Computed values

Sc3Ge2 (space group R-3, rhombohedral) by r²SCAN => average Bader volume of Sc 13.4 Å3, average Bader volume of Ge 32.3 Å3
EuHfSi2O7 (space group C2) by r²SCAN => avg. Bader charge (Eu) 1.66 e, avg. Bader charge (Hf) 2.77 e, avg. Bader charge (Si) 3.32 e, avg. Bader charge (O) -1.58 e
Fe (space group Cmcm) by r²SCAN => average volume per atom 12.2 Å^3/atom; vs expt.: Fe (Im-3m): volume 11.77 Å³/atom (300 K, diffraction)
Er2Mo3Si4 (space group P21/c, monoclinic) by r²SCAN => plasma frequency ωp 1.44 eV, rms band velocity at the Fermi level 2.16 ×10⁵ m/s, ρ·λ 57.5 ×10⁻¹⁶ Ω m², smallest intraband plasma frequency 1.32 eV, ωp,max 1.55 eV, resistivity scaling figure of merit ρλ for the best axis 50.2 ×10⁻¹⁶ Ω m²
Ca2PaIr2 (space group C2/c, monoclinic) by r²SCAN => closest Pa–Ir contact distance 2.60 Å, closest Ca–Ir contact distance 3.06 Å
Ba3YIrO6 (space group R-3c) by r²SCAN => modulus of rigidity 53.7 GPa, tensile modulus 139 GPa, Poisson's ratio (μ) 0.29, crystallographic density Dx 7.37 g/cm^3, incompressibility K 110 GPa, universal anisotropy 0.25
Hf3Ir2Ga3 (space group P-62m, hexagonal) by r²SCAN => interband contribution to ε2 at 3 eV 16, interband contribution to ε2 at 5 eV 12
C13H16O4S2 (space group P21, monoclinic) by r2SCAN+rVV10 => electron effective mass along b 4.0 m0
VSbO2Cl (space group P21/m, monoclinic) by r2SCAN+U => ΔE_hull 190 meV/atom, crystallographic density Dx 5.01 g/cm^3, formation energy with SOC -1.596 eV per atom
usovite-type Ba2CaMnV2F14 by r2SCAN+U => density of states effective mass for electrons 29 m0, 300 K effective density of conduction-band states NC 4e+21 cm^-3, energy difference from the first conduction band to the next with the same spin 0.00 eV, valence-band density-of-states effective mass 24 m0, effective density of states at the valence band edge at 300 K 3e+21 cm^-3, valence-band separation Ev1 − Ev2 within the VBM spin channel 0.01 eV
Ba2AgAu4In3 (space group P-4m2, tetragonal) by r²SCAN => plasma frequency ωp 4.40 eV, rms band velocity at the Fermi level 6.31 ×10⁵ m/s, ρ·λ 17.0 ×10⁻¹⁶ Ω m², smallest intraband plasma frequency 3.68 eV, ωp,max 4.72 eV, resistivity scaling figure of merit ρλ for the best axis 14.2 ×10⁻¹⁶ Ω m²
Fr2K4Fe2O5 (space group C2/m, monoclinic) by r2SCAN+U => Fe-site μ_spin magnitude (incl. SOC) 3.20 μ_B
C4H20Cl4CoN2O4 (space group P-1) by r2SCAN+U+rVV10 => closest H–O contact distance 0.98 Å, closest N–H contact distance 1.03 Å, closest H–C contact distance 1.09 Å, closest Co–O contact distance 2.07 Å, closest H–Cl contact distance 2.12 Å
ZnFeSiO4·H2O (space group Cc) by r2SCAN+U => net magnetization 0.00 μ_B/atom
MgTiN2 (space group I41/amd, tetragonal) by GW (G0W0@HSE06) => calculated bandgap energy 0.94 eV
Sc2Ni2Al (space group Immm, orthorhombic) by r²SCAN => elastic stiffness C11 195 GPa, elastic stiffness C12 78.0 GPa, elastic stiffness C13 96.5 GPa, elastic stiffness C22 228 GPa, elastic stiffness C23 66.2 GPa, elastic stiffness C33 159 GPa
IrPd3Ge4 (space group Pm, monoclinic) by r²SCAN => electronic density of states at the Fermi level N(EF) 0.24 per eV per atom
CoP2O6 (space group C2/c, monoclinic) by r2SCAN+U => average Bader volume of Co 9.1 Å3, average Bader volume of P 2.8 Å3, average Bader volume of O 15.3 Å3
V5Si2P (space group I4/mcm, tetragonal) by r²SCAN => interband contribution to ε2 at 3 eV 13, interband contribution to ε2 at 5 eV 8.2
Hf2Co3Si4 (space group Pbcn, orthorhombic) by r²SCAN => average Bader volume of Hf 12.7 Å3, average Bader volume of Co 12.7 Å3, average Bader volume of Si 13.4 Å3
Ti5Ge (space group Cmmm, orthorhombic) by r²SCAN => average volume per atom 16.6 Å^3/atom
C19H16N2O (space group P-1, triclinic) by HSE06 => calculated bandgap energy 3.61 eV
ScHfZnGa (space group P4mm, tetragonal) by r²SCAN => average Bader volume of Sc 11.9 Å3, average Bader volume of Hf 17.1 Å3, average Bader volume of Zn 20.5 Å3, average Bader volume of Ga 22.6 Å3
RbCo2SbCl8 (space group R-3, rhombohedral) by r2SCAN+U+rVV10 shifted to the HSE06 gap => refractive index perpendicular to the c axis at 589 nm 1.99, refractive index along the c axis at 589 nm 2.01
Tb4HfAl15 (space group R-3m, rhombohedral) by r²SCAN => average Bader volume of Tb 17.4 Å3, average Bader volume of Hf 17.9 Å3, average Bader volume of Al 19.0 Å3
MnAu2(CN)8·8H2O (space group P-1) by r2SCAN+rVV10 => me* at 10° from b 1.4 m0, electron effective mass at 13° from the normal to the bc plane 3.9 m0, electron m* at 6° relative to the a–b plane normal 23 m0
Bi3BO6 (space group Pnma, orthorhombic) by r²SCAN => average Bader volume of Bi 19.7 Å3, average Bader volume of B 1.3 Å3, average Bader volume of O 14.6 Å3
K2HgPo (space group Fm-3m, cubic) by r2SCAN shifted to the HSE06 gap + spin-orbit coupling => α_dir(589 nm) 39 per μm, photovoltaic efficiency limit of a 0.5 μm film from direct optical transitions 32.0 %
Na3Mg2IrO6 (space group C2/m, monoclinic) by r²SCAN => ΔE_hull 1 meV/atom, energy of cohesion 4.53 eV per atom, crystallographic density Dx 5.25 g/cm^3, formation energy with SOC -1.976 eV per atom
C15H19ClN2OS (space group P-1) by r2SCAN+rVV10 => avg. Bader charge (C) 0.20 e, avg. Bader charge (H) 0.06 e, avg. Bader charge (O) -1.21 e, avg. Bader charge (N) -1.27 e, avg. Bader charge (S) -0.07 e, avg. Bader charge (Cl) -0.25 e
NaNpTiO5 (space group C2/c, monoclinic) by r²SCAN => average volume per atom 15.9 Å^3/atom
KAcTeSe (space group R3m, rhombohedral) by r2SCAN+rVV10 shifted to the HSE06 gap => refractive index perpendicular to the c axis at 589 nm 2.49, refractive index along the c axis at 589 nm 2.33